Computed values

With r2SCAN+rVV10, we obtain for the point defect V_Sr^{×} in tetragonal As5 Cl1 Sr8 in I-4 (Sr-rich) a formation energy E_f of 3.63 eV.
With r²SCAN, we obtain for tetragonal La1 Ni2 Si2 in I4/mmm a G of 64 GPa and a Young's modulus of 163 GPa.
Calculations on KBiP2S6 in P21 with r²SCAN yield a m*_DOS,e of 8.19 m0, a hole density-of-states effective mass of 2.17 m0, a minimum energy separation to the next conduction band for states near the CBM of 0.04 eV, a smallest principal value of the conduction-band effective mass tensor of 2.41 m0, an effective electron mass mn* in the direction of largest mass of 27.42 m0 and a magnitude of the exchange splitting of the conduction band edge of 0.00 eV.
With HSE06+D3, we obtain for K4HgAs2 in R-3m a computed energy gap of 1.51 eV.
With optB86b-vdW, we obtain for rhombohedral Na2 Pb3 S4 in R-3m a mean atomic volume of 25.2 Å³ per atom.
With DD-RSH-CAM with spin-orbit coupling, we obtain for Mg2CdZnO4 in I-42m a computed energy gap of 4.56 eV.
Calculations on Nb5Ga3 in I4/mcm with r²SCAN yield a mean atomic volume of 16.8 Å³ per atom. Measurements on Nb5Ga3 (I4/mcm) find a volume of 16.78 Å³/atom (diffraction).
Calculations on wurtz-stannite Cu2MgSiS4 with HSE06 yield a computed direct band gap of 3.11 eV. In experiments on it, the band gap is 3.2 eV (powder, UV/Vis/NIR diffuse reflectance).
Calculations on Hf2SnN MAX phase in P63/mmc with r2SCANh yield a computed energy gap of 0.00 eV.
Calculations on orthorhombic Co1 Hf1 Zn1 in Imma with r²SCAN yield a largest atomic magnetic moment of 1.54 μ_B, a saturation magnetization of 0.22 T, an absolute value of the spin polarization at EF of 0.00 % and an energy advantage of parallel spin alignment over the best alternative arrangement of 48 meV per magnetic atom.
With r²SCAN, we obtain for hexagonal B1 La1 Pt2 (11-22) in P6222 a γ_surf of 1.40 J/m2.
Calculations on rhombohedral Ba3 O12 Sr1 Ti4 in R3m (spin-unpolarized) with r2SCANh yield an E_f of -3.44 eV per atom.
With r²SCAN, we obtain for rhombohedral Co4 Ge1 Mn3 in R-3m an E_f of -0.20 eV per atom.
With r²SCAN, we obtain for cubic Ga1 O1 Sc3 in Pm-3m a G of 74 GPa and a Young's modulus of 182 GPa.
With r2SCAN+rVV10, we obtain for the point defect V_Cd^{×} in orthorhombic As2 Ba2 Cd1 in Ibam a vacancy-induced Δμ_tot of 0.00 μ_B.
Calculations on the (103) surface of MgPd2Al in P4/mmm with r²SCAN yield a γ_surf of 1.42 J/m2.
Calculations on Ga2GeO5 in Cmcm with HSE06 yield a net magnetization of 0.00 μB/atom.
Calculations on monoclinic Co1 Y1 Zn11 in C2/m with r2SCAN+rVV10 yield an E_f of -0.20 eV per atom.
Calculations on Mo2Ir2PtB5 in Imm2 with r²SCAN yield a net magnetization of 0.00 μB/atom.
Calculations on a dilute Yb solute in Hf8C4N in R-3m with r²SCAN yield an enthalpy of solution of Yb of 0.91 eV, a solution energy of Yb at the solubility limit of 0.91 eV and a volume change per Yb solute atom of 5.0 Å3.
With r2SCAN+rVV10, we obtain for tetragonal Ag2 Bi2 Sr1 (1 0 0) in P4/nmm a work function of 4.01 eV.
With HSE06, we obtain for triclinic In2 S3 Se1 Zn1 in P1 a computed energy gap of 2.37 eV.
With r²SCAN, we obtain for hexagonal P3 Ti5 in P63/mcm (remark: the magnetic order is undecided) a largest atomic magnetic moment of 0.23 μ_B, a saturation magnetization of 0.10 T, an absolute value of the spin polarization at EF of 22 % and an energy advantage of parallel spin alignment over the best alternative arrangement of 1 meV per magnetic atom.
Calculations on the point defect Li_i in 10H-SiC in P3m1 with the study of a defect (r2SCAN, against HSE06's band edges) yield a defect formation energy E_f (EF at midgap, most favorable chemical potentials) of 1.27 eV and an energy to form the interstitial from its elemental reservoir at a mid-gap Fermi level of 1.10 eV.
Calculations on triclinic F48 Ga7 Ir1 Ti8 in P-1 with r2SCAN+U yield a G of 33 GPa and a Young's modulus of 73 GPa.
Calculations on the point defect Ge_Pd in vysotskite (PdS) with r2SCAN, against HSE06's band edges yield an energy separation between the deepest defect level and the nearest band edge of 0.07 eV.
Calculations on the (0001) surface of telluronevskite (Bi3TeSe2) with r²SCAN yield a γ_surf of 0.04 J/m2.
Calculations on triclinic Bi7 Ca1 H1 O24 Ti6 in P1 (spin-unpolarized) with r²SCAN yield an E_f of -2.36 eV per atom.
With r2SCANh, we obtain for LiLa20Ag3S32 in I-4 an E_f of -2.34 eV per atom.
Calculations on monoclinic Ga5 Ge1 Pt3 in C2/c with r²SCAN yield a mass per unit volume of 10.61 g/cm^3, a decomposition energy ΔEd (compound minus competing phases) of 4 meV per atom, a cohesive energy Ec of 4.48 eV per atom and a DOS at the Fermi level of 0.40 per eV per atom.
With r²SCAN, we obtain for hcp Co (spin-unpolarized) an E_f of 0.54 eV per atom. As measured, Co (face-centered cubic, Fm-3m) has a formation enthalpy of 0.11 kcal/mol (298 K, relative to hexagonal Co).
Calculations on InGa3Se4 in P63mc with r2SCAN+rVV10 yield an E_f of -0.65 eV per atom.